DFT results

scheelite-type hafnium germanate, neutral V<sub>O</sub>, supercell of 24 atoms / HSE06@PBE / theoretical maximum gap around the Fermi energy 4.216 eV / theoretical occupied-unoccupied gap 4.216 eV
Pb<sub>3</sub>SSe<sub>2</sub> (Immm, no. 71), (010) slab, 9.1 Å thick film / PBE0@PBE / conduction band minimum below the vacuum level 3.16 eV
WSiGe (Pmmn, no. 59), As<sub>Ge</sub>, 1 in every 8 substituted / r²SCAN / density of states within about 0.4 eV of the Fermi energy 0.192 states/eV per atom
ZnSiO3 (R32) / PBEsol / theoretical maximum gap around the Fermi energy 3.178 eV / theoretical occupied-unoccupied gap 3.178 eV
ordered Ga<sub>0.5</sub>In<sub>0.5</sub>N (R-3m, no. 166) / PET-OMAD-S+D3(BJ) (machine-learned potential) / volume per atom 10.8 Å^3/atom
Hg<sub>3</sub>S<sub>2</sub>Se (Cm, no. 8), (010) slab, 19.0 Å thick film / PBEsol / IP 5.36 eV
Ge<sub>2</sub>Si (F222, no. 22), neutral V<sub>Ge</sub> (next to 4 Si), -1% equibiaxial strain in (110) ∥ cubic {100}, supercell size: 30 atoms, μ at the Si-rich limit / PBEsol / formation energy E<sub>f</sub> 3.09 eV
ordered Mg<sub>0.5</sub>Zn<sub>0.5</sub>O (Pmc2<sub>1</sub>, no. 26), (010) slab, 11.4 Å thick film / HSE06@PBE / theoretical lowest direct band-gap energy E<sub>dir</sub> 3.787 eV [lab value: Mg0.5Zn0.5O (alloy, P63mc): band gap = 4.5 eV (film)]